Calculations on BaCa2(AsO4)2 (R-3) with r2SCAN, at 300 K with vibrations yield a volume at 300 K with vibrations by r2SCAN of 13.76 Å³ per atom.

Calculations on CrV2Te4 (C2/m) with r²SCAN yield a shear modulus of 33 GPa and a Young's modulus of 83 GPa.

With r²SCAN, we obtain for the (011) surface plane of NbMo3 (Immm) a surface energy of 3.23 J/m².

Calculations on SbSeI (Pnma) with rev-vdW-DF2 yield a formation energy of -0.32 eV per atom. In experiments on it, the formation enthalpy is -77.31 kJ/mol (powder, 298 K, electromotive force).

Calculations on the (116) surface plane of La2MoO6 (I41/acd) with r²SCAN yield a surface energy of 0.59 J/m².

With HSE06+D3, we obtain for Ag2ICl2 (Immm) a theoretical band gap of 0.00 eV.

With full matrix elements in PBEsol, on HSE06's bands, we obtain for BiGaO3 (Pcca) an electron mobility from full matrix elements of 99 cm²/(V s).

Calculations on zinc-blende BP (F-43m) with r²SCAN yield a depth of absorption at 30.4 nm by TDDFT of 80.7 nm, a depth of absorption at 58.4 nm by TDDFT of 12.9 nm, a reflectance at 30.4 nm by TDDFT of 0.61 % and a reflectance at 58.4 nm by TDDFT of 28.2 %.

Calculations on Cs3YF6 (I4/mmm) with r2SCAN0 yield a theoretical band gap of 8.49 eV.

Calculations on the (10-14) surface plane of NaInS2 (R-3m) with r2SCAN+rVV10 yield an ionization energy of 5.63 eV.

With r²SCAN, we obtain for the (100) surface plane of skutterudite LaFe4As12 a surface energy of 1.04 J/m².

Calculations on tetradymite (Bi2Te2S) (R-3m) (temperature: 600, bands: hse06, carriers: holes, doping: 19) with strained cells' levels (r2SCAN, without spin-orbit coupling) yield a holes' deformation potential of 4.7 eV.

Calculations on PbPt2Te3 (P-3m1) with r²SCAN yield a ratio of the second-greatest to the greatest of the three principal plasma energies of 1, a share of sunlight that a flat surface absorbs of 42 %, a transmittance of daylight through a film 10 nm thick of 20 %, a plasmonic quality −ε1/ε2 at 633 nm of 0.00, a reflectance at 633 nm of 57 % and a contrast of the reflectance between polarisations at 633 nm of 7 points.

With HSE06, we obtain for Sc3NSe3 (Pnma) a formation energy of -1.88 eV per atom.

Calculations on HfAl2 (Fd-3m) with r2SCAN, with independent particles yield a film's extinction coefficient k at 365 nm of 2.97 and a film's refractive index n at 365 nm of 2.65.

With an independent-particle absorption spectrum (r2SCAN, shifted to HSE06's gap), we obtain for AuSeO3 (P-1) a theoretical height of the onset of absorption above the band gap of 0.29 eV, a birefringence at 589 nm of 0.431 and a refractive index at 589 nm of 2.25.